PBEsol gives monoclinic In4NP2As (Cm) (remark: without LO-TO splitting) a top zone-centre optical mode of 490 cm^-1.
PBEsol gives hexagonal intermetallic IrPd (P-6m2) (remark: without LO-TO splitting) a top zone-centre optical mode of 217 cm^-1.
MACE-MPA-0 (machine-learned potential) predicts that SrNi2Si2 (I4/mmm) (-1.2% biaxial strain in the (001) plane) (remark: without LO-TO splitting) has a top zone-centre optical mode of 294 cm^-1.
HSE03 gives tetragonal intermetallic Rh2CdIn (P4/mmm) (remark: without LO-TO splitting) a top zone-centre optical mode of 193 cm^-1.
CAM-B3LYP predicts that tetragonal Mg2GeSiAs4 (I-4) (lattice parameters set to Mg2SnSiAs4 values) (remark: without LO-TO splitting) has a top zone-centre optical mode of 371 cm^-1.
PET-MAD-S 1.6 (machine-learned potential) predicts that tetragonal BeZnGeTe4 (I-4) (remark: without LO-TO splitting) has a top zone-centre optical mode of 430 cm^-1.
PBEsol predicts that tetragonal Na2TlPSe4 (I-42m) (remark: doubtful; without LO-TO splitting) has a top zone-centre optical mode of 411 cm^-1.
r2SCAN predicts that zinc-blende ZnSe (F-43m) (remark: without LO-TO splitting) has a top zone-centre optical mode of 204 cm^-1. When ZnSe (F-43m) is measured, the highest zone-centre phonon is 207 cm⁻¹ (zincblende, Raman scattering).
HSE06 gives tetragonal intermetallic FeAu3 (I4/mmm) (remark: without LO-TO splitting) a top zone-centre optical mode of 159 cm^-1.
PBEsol predicts that wurtzite GaP (P63mc) (+0.75% biaxial strain in the (10-10) plane) (remark: without LO-TO splitting) has a top zone-centre optical mode of 359 cm^-1. In experiments on unstrained GaP (zinc blende, F-43m), the highest zone-centre phonon is 367.3 cm⁻¹ (300 K, Raman scattering).
PET-OMat-S (machine-learned potential) gives tetragonal intermetallic TaRh2Zn (I4/mmm) (remark: without LO-TO splitting) a top zone-centre optical mode of 201 cm^-1.
PET-OMAD-S (machine-learned potential) predicts that ZnGa4P4S (R3m) (remark: without LO-TO splitting) has a top zone-centre optical mode of 370 cm^-1.